First-principles data

AlB5As6 (Pm, monoclinic) was studied in rev-vdW-DF2, where its average volume per atom equals 15.4 Å³ per atom.
Within vdW-DF-cx, AuSn8Sb (C222) (+0.75% biaxial strain in the (010) plane) is found to have a density of states N(E) averaged over approximately EF ± 0.2 eV of 0.475 states/eV per atom.
Within GGA-PBE, KCoO2 (I-4) (+0.75% biaxial strain in the (001) plane) is found to have a magnetic moment per atom of 0.00 μB/atom.
Bi2NaKO6 (R3, rhombohedral) was studied in SevenNet-0 (machine-learned potential) (remark: without LO-TO splitting), where its highest-frequency Γ mode without LO–TO splitting equals 537 cm^-1.
Sn2GeSeTe2 (P-3m1, trigonal) was studied in r2SCAN meta-GGA, where its average volume per atom equals 28.6 Å³ per atom.
Nb3AlC2 (P63/mmc) (+2% biaxial strain in the (0001) plane) was studied in WC, where its density of states N(E) averaged over approximately EF ± 0.4 eV equals 0.357 states/eV per atom.
Within GGA-PBEsol, WC (Cmcm, orthorhombic) is found to have a density of states N(E) averaged over approximately EF ± 0.2 eV of 0.423 states/eV per atom and a mean Fermi speed of 7.132 10⁵ m/s.
Within r2SCAN meta-GGA, HfZr2NbO8 (Amm2) is found to have an E_f of -3.42 eV per atom.
Co4GeSi3 (R3) was studied in GGA-PBE (remark: doubtful: it includes the strain energy of another functional's geometry), where its E_f equals -0.45 eV per atom.
Within DFT-LDA, Ga5PAs2Sb2 (Cm, monoclinic) is found to have an average volume per atom of 23.8 Å³ per atom.
TiSiO4 (Cmmm, orthorhombic) (-0.75% biaxial strain in the (010) plane) was studied in GGA-PBEsol (remark: without LO-TO splitting), where its highest-frequency Γ mode without LO–TO splitting equals 862 cm^-1.
Within DFT-LDA, WTiLi2F12 (R-3m, rhombohedral) (+3% biaxial strain in the (0001) plane, other dimensions held) (remark: doubtful) is found to have an average electron effective mass of 8.36 m₀.
L12 Al3Ta (on the lattice of TaIr3) was studied in SevenNet-0 (machine-learned potential) (remark: without LO-TO splitting), where its highest-frequency Γ mode without LO–TO splitting equals 302 cm^-1.
tetragonal GeO2 was studied in rigid-ion Morse (force field), where its bulk modulus B equals 281 GPa. In the lab, GeO2 (P42/mnm) shows a bulk modulus of 250 GPa (rutile type).
Within GFN1-xTB (tight binding), GaP (R-3m, rhombohedral) is found to have an average volume per atom of 23.6 Å³ per atom. Experimentally, GaP (F-43m) has a volume of 20.24 Å³/atom (diffraction).
PbSrH4 (P4/nmm, tetragonal) was studied in vdW-DF-C09, where its lowest Γ-point phonon frequency excluding acoustic modes (imaginary reported as negative) equals -477.3 cm^-1.